DFT results

## aluminium trichloride, neutral V$_{\mathrm{Al}}$ in a sheet, 32 atoms/cell
HSE06@PBE results
computed widest gap near the Fermi level: 2.529 eV
computed gap between filled and empty levels: 2.084 eV
net spin moment of the cell: 1 μB
largest spin moment on one atom: 0.229 μB

## trigonal MgCdZnTe$_{3}$ in No. 156, neutral V$_{\mathrm{Te}}$ (next to 1 Cd and 3 Zn), 24 atoms/cell
HSE06@PBE results
computed widest gap near the Fermi level: 1.744 eV
computed gap between filled and empty levels: 1.744 eV

## cubic SnSi$_{7}$ in No. 215
PW91 results
computed widest gap near the Fermi level: 0.219 eV
computed gap between filled and empty levels: 0.219 eV

## Ge3Si3N8 in P-6
LDA results
computed widest gap near the Fermi level: 3.416 eV
computed gap between filled and empty levels: 3.416 eV

## rock salt caesium bromide, neutral V$_{\mathrm{Cs}}$, 32 atoms/cell
PBEsol results
computed widest gap near the Fermi level: 4.373 eV
computed gap between filled and empty levels: 0.000 eV
measured: undoped CsBr (CsCl type, Pm-3m): band gap 7.3 eV (mostly low-temperature values)

## tetragonal Mg$_{2}$SnSiN$_{4}$ in No. 82, neutral Sn$_{\mathrm{i}}$, 32 atoms/cell
PW91 results
computed widest gap near the Fermi level: 0.404 eV
computed gap between filled and empty levels: 0.391 eV

## defect chalcopyrite zinc aluminum selenide, neutral Zn$_{\mathrm{Al}}$ (site 2 of 2), 35 atoms/cell
LDA results
computed widest gap near the Fermi level: 1.886 eV
computed gap between filled and empty levels: 0.000 eV
measured: undoped ZnAl2Se4 (I-4): band gap 3.52 eV (13 K, optical energy gap)

## orthorhombic Hf$_{3}$Ti$_{3}$N$_{4}$O$_{6}$ in No. 38, neutral V$_{\mathrm{O}}$ (next to 4 Ti), 48 atoms/cell
r2SCAN+D3(BJ)-ATM results
computed widest gap near the Fermi level: 1.517 eV
computed gap between filled and empty levels: 0.458 eV